Computed values

Crystal & Symmetry & Case & expt. & Method & Remark & Theoretical bandgap energy [eV] \\
\hline
rock-salt NaCl & Fm-3m & - & band gap = 8.97 eV & HSE06@PBE & - & 6.5 \\
orthorhombic BaCaSn2O6 & Amm2 & - & - & DFT-PBEsol & - & 1.2 \\
ScRe5Sn2C2 & I4/mmm & - & - & DFT-PBE & - & 0.0 \\
hexagonal ZrV4C3 & P63/mmc & pressurized to 5 GPa & - & DFT (LDA) & - & 0.0 \\
tetragonal FeSb2 & I4/mcm & uniaxial strain ε = -0.5% along [001] & unstrained FeSb2 (marcasite, orthorhombic Pnnm): band gap = 0.03 eV (single crystal, four-probe resistivity) & DFT-PBEsol & - & 0.0 \\
Sc2TaNbO8 & P2 & -0.75% uniaxial strain along [001] & - & r2SCANh & - & 5.1 \\
rhombohedral Mg2AsBr & R-3m & - & - & HSE06@PBE & - & 1.4 \\
rhombohedral InAl2GaO6 & R3 & (0001) biaxial strain, ε = +3% & - & PBE+D3 & - & 2.3 \\
tetragonal RbNbO3 & P4mm & constrained to the KNbO3 lattice & - & B3LYP & - & 3.2 \\
TaMoS2Se2 & - & 2D sheet & - & revPBE & - & 0.0 \\
orthorhombic CsRbFe4As4 & Cmmm & (100) biaxial strain, ε = -1.2% & - & DFT-PBE & - & 0.0 \\
tetragonal HfZrTi2O8 & P422 & - & - & DFT (LDA) & - & 2.9 \\
hexagonal HfZrNi6 & P-6m2 & - & - & DFT-PBEsol & - & 0.0 \\
Al3P2As & P3m1 & +1% uniaxial strain along [0001], other dimensions held & - & HSE06@PBE & - & 2.0 \\
YCl3 & - & 2D sheet & - & PW91 & - & 5.1 \\
Al3GaBi4 & P-43m & +0.5% biaxial strain in the (001) plane & - & DFT-PBE & - & 0.0 \\
trigonal HfPtS2Se2 & P3m1 & - & - & PBE+D3(BJ) & - & 0.3 \\
ZrSiO4 & P2 & - & ZrSiO4 (phase not stated): band gap = 6.5 eV & DFT-PBEsol & - & 4.6 \\
rhombohedral In4P3As & R3m & (0001) biaxial strain, ε = +2% & - & DFT-PBEsol & doubtful: the gap is so narrow that the bands may be crossed or inverted & 0.1 \\
wurtzite AlSb & P63mc & +2% biaxial strain in the (10-10) plane & unstrained AlSb (F-43m): band gap = 1.65 eV (300 K) & rSCAN & doubtful: the k-points may have missed a band edge, or a crossing of bands & 1.2 \\
monoclinic Ru2GeSi & P21 & (001) biaxial strain, ε = -1% & unstrained RuSi0.5Ge0.5 (alloy, P213): band gap = 0.2 eV (electrical transport) & DFT-HSE06 & doubtful: the step to a band edge, which was taken from another method's bands, may not hold here & 0.6 \\
InGaSe2 & P-6m2 & - & - & optB88-vdW & - & 0.2 \\
HfZrS4 & - & 2D sheet, uniaxial Δa/a0 = +1.2%, with a the shortest lattice vector & - & DFT-r2SCAN & - & 1.6 \\
tetragonal LiAlCl4 & P-4m2 & - & - & PBE+D3(BJ) & - & 1.8 \\
trigonal W2MoReS8 & P3m1 & pressurized to 8 GPa & - & DFT-PBE & - & 0.0 \\
PdSe2 & Pa-3 & - & PdSe2 (layered pentagonal, Pbca): band gap = 0.5 eV (optical transmission and reflection) & HSE03 & - & 0.0 \\
rhombohedral AsI3 & R-3 & uniaxial strain ε = -1.6% along [1-100] & unstrained AsI3 (R-3): band gap = 2.31 eV (90 K, indirect, optical absorption) & r2SCAN+D4 & - & 2.4 \\
rhombohedral NbO2 & R-3m & - & NbO2 (I41/a): band gap = 0.88 eV & DFT (LDA) & - & 0.0 \\
hexagonal Ta3V7Ge6 & P-62m & (10-10)-plane biaxial strain: +4.5%, cell clamped out of plane & - & optB86b-vdW & - & 0.0 \\
ZnSiN2 & P3m1 & - & - & GW (G0W0@PBE) & - & 1.8 \\
triclinic HfGeZr2O8 & P1 & uniaxial strain ε = +1.5% along [100] & - & SCAN & - & 4.3 \\
trigonal GaAlPAs & P3m1 & (0001) biaxial strain, ε = +1% & - & GW (G0W0@PBE) & - & 1.8 \\